crystal & symmetry & case & measured & method & result \\
\hline
trigonal Ge$_{2}$TiSbTe$_{5}$ & P3m1 & - & - & rev-vdW-DF2 & theoretical bandgap 0.00 eV \\
Ga2SeS & - & sheet & - & HSE06@PBE & VBM depth below vacuum 6.47 eV \\
anatase-type ZrO2 & I41/amd & -2.25% uniaxial strain along [001] & - & DFT (PBEsol) & strain energy 3.076 meV per atom; longitudinal stress in uniaxial tension (+) or compression (−) -2.915 GPa \\
rhombohedral GaAlP$_{2}$ & R3m & +3.6% biaxial strain in the (0001) plane & - & DFT (PBEsol) & ε$_{zz}$ (z normal to the (0001) plane) -1.718 % \\
Ni2GeO4 & Fd-3m & - & - & DFT (PBE) & magnetization M 0.57 μB/atom \\
wurtzite GaAs & P63mc & - & GaAs (F-43m): shear modulus 46.6 GPa, Young's modulus 116 GPa, Poisson's ratio 0.24; GaAs (zinc blende, F-43m): microindentation hardness 721 kgf/mm² (20 g load, PMT-3 microhardness tester) & PBE+D3 & G$_{VRH}$ 41.28 GPa; Hill-averaged Young's modulus 102.3 GPa; energy difference ΔE with respect to the zincblende phase 12.60 meV per atom; ν (Hill average) 0.239; theoretical Vickers hardness (H$_{v}$, empirical model) 6.233 GPa \\
tetragonal ScSi$_{2}$TaO$_{8}$ & I$\bar{4}$m2 & - & - & DFT (LDA) & electron effective mass 1.58 m0 \\
trigonal SnBrI & P3m1 & on the lattice of PbBrI & - & GW (G0W0 from LDA) & theoretical minimum direct band gap 2.919 eV \\